{"compound": "Eu2Au10AlGa", "space_group": "P-4m2, #115", "system": "cell parameters taken from Ca2Au10AlGa", "method": "PBEsol", "magnetic moment per atom [μB/atom]": 0.98}
{"compound": "Fe2InN", "space_group": "P63/mmc", "method": "WC", "magnetic moment per atom [μB/atom]": 0.42}
{"compound": "MnCo3", "space_group": "P63/mmc, #194", "system": "biaxially strained by -2% in the (0001) plane", "observed": "unstrained Co0.75Mn0.25 (alloy, Fm-3m): saturation moment per atom = 0.5 μB (magnetisation)", "method": "r2SCAN", "magnetic moment per atom [μB/atom]": 2.16}
{"compound": "Mn3FeZn2Al2", "space_group": "Fmmm, #69", "method": "WC", "magnetic moment per atom [μB/atom]": 1.23}
{"compound": "Fe2Co3Cu3", "space_group": "P-4m2, #115", "method": "LDA", "magnetic moment per atom [μB/atom]": 1.21}
{"compound": "Mn2Co4AlSn", "space_group": "R-3m, #166", "method": "r2SCAN", "magnetic moment per atom [μB/atom]": 1.18}
{"compound": "K2MnS2", "space_group": "Ibam, #72", "method": "PBEsol", "magnetic moment per atom [μB/atom]": 1.00}
{"compound": "C6H23N3NiO7Se", "space_group": "P-1", "system": "on the lattice of C6H23N3NiO7S", "method": "r²SCAN+rVV10", "magnetic moment per atom [μB/atom]": 0.05}
{"compound": "TiFe2Zn", "space_group": "P4/mmm", "method": "r²SCAN+rVV10", "remark": "doubtful", "magnetic moment per atom [μB/atom]": 0.77}
{"compound": "cubic perovskite AgNiF3", "method": "PBEsol+U", "magnetic moment per atom [μB/atom]": 0.00}
{"compound": "Ti3Co5Al4", "space_group": "Pmm2, #25", "method": "LDA", "magnetic moment per atom [μB/atom]": 0.05}
{"compound": "MnPt3O8", "space_group": "R-3m, #166", "method": "BEEF-vdW", "magnetic moment per atom [μB/atom]": 0.25}
{"compound": "MoTlF6", "space_group": "Fm-3m, #225", "method": "TASK", "magnetic moment per atom [μB/atom]": 0.12}
{"compound": "MgLa2CoO6", "space_group": "R-3", "method": "PBEsol+SOC", "magnetic moment per atom [μB/atom]": 0.10}
{"compound": "Ti3VCrN5", "space_group": "R3m", "method": "PBEsol", "magnetic moment per atom [μB/atom]": 0.20}
{"compound": "Fe3PtNi2", "space_group": "P3m1", "system": "on the lattice of Ru3PtNi2", "method": "LDA", "magnetic moment per atom [μB/atom]": 1.57}
{"compound": "TaMn2Ga", "space_group": "Fm-3m, #225", "method": "r2SCAN", "magnetic moment per atom [μB/atom]": 1.25}
{"compound": "Mn4N (tetramanganese nitride)", "space_group": "Pm-3m, #221", "system": "biaxially strained by +3% in the (110) plane", "observed": "unstrained Mn4N (ε, Pm-3m): saturation moment per atom = 0.234 μB (77 K)", "method": "r2SCAN", "magnetic moment per atom [μB/atom]": 2.87}
{"compound": "VMnCo4Ga2", "space_group": "R-3m, #166", "system": "R-3m site ordering, fraction of unlike pairs = 50%", "method": "r2SCAN", "magnetic moment per atom [μB/atom]": 0.82}
{"compound": "ε-cobalt", "space_group": "P4132, #213", "observed": "Co (phase not stated): saturation moment per atom = 1.72 μB (at absolute zero)", "method": "r2SCAN", "magnetic moment per atom [μB/atom]": 1.81}
{"compound": "CrRh4", "space_group": "I4/m", "system": "-3% biaxial strain in the (001) plane", "method": "BLYP", "magnetic moment per atom [μB/atom]": 0.32}
{"compound": "MoRuCo2", "space_group": "I4/mmm, #139", "system": "cell parameters taken from TaRuCo2", "method": "PBEsol", "magnetic moment per atom [μB/atom]": 0.05}
{"compound": "CuFeO2 (cuprous ferrite)", "space_group": "P63/mmc, #194", "system": "↑↓↑↓ spin order", "observed": "CuFeO2 (delafossite, rhombohedral, R-3m): saturation moment per atom = 1.25 μB (powder, in a saturating field, 8 K, pulsed-field magnetization)", "method": "AM05+U", "remark": "doubtful: it relaxed to a cell whose proportions differ from the given one's by over 8%", "magnetic moment per atom [μB/atom]": 0.00}
{"compound": "Rh4Ni3", "space_group": "Cm, #8", "system": "under an applied pressure of 7.5 GPa", "method": "PBEsol", "magnetic moment per atom [μB/atom]": 0.26}
{"compound": "Co2Pt3Pd2", "space_group": "C2/m, #12", "system": "alternating spin-up and spin-down (010) planes", "method": "r2SCAN", "remark": "doubtful: the cell isn't fully relaxed", "magnetic moment per atom [μB/atom]": 0.00}
{"compound": "CoCuAl4O8", "space_group": "F-43m, #216", "method": "HSE06", "magnetic moment per atom [μB/atom]": 0.29}
{"compound": "Rh5Co", "space_group": "P-3m1, #164", "system": "biaxially strained by -0.5% in the (0001) plane", "method": "HSE06", "magnetic moment per atom [μB/atom]": 0.57}
{"compound": "Mo3VSe3Te5", "space_group": "P3m1, #156", "method": "BEEF-vdW", "magnetic moment per atom [μB/atom]": 0.07}
{"compound": "NpIr2Si2", "space_group": "P4/nmm, #129", "system": "+0.75% [001] uniaxial strain", "method": "MS-PBEl", "remark": "not the ground state", "magnetic moment per atom [μB/atom]": 0.73}
{"compound": "Co5Ni3", "space_group": "Cmmm, #65", "method": "PBEsol", "magnetic moment per atom [μB/atom]": 1.24}
{"compound": "V2Pt2S6TeSe", "space_group": "P1, #1", "system": "alternating spin-up and spin-down (001) planes", "method": "r²SCAN+D3(BJ)", "magnetic moment per atom [μB/atom]": 0.00}
{"compound": "YV2O6", "space_group": "P-31m, #162", "method": "TPSS", "magnetic moment per atom [μB/atom]": 0.11}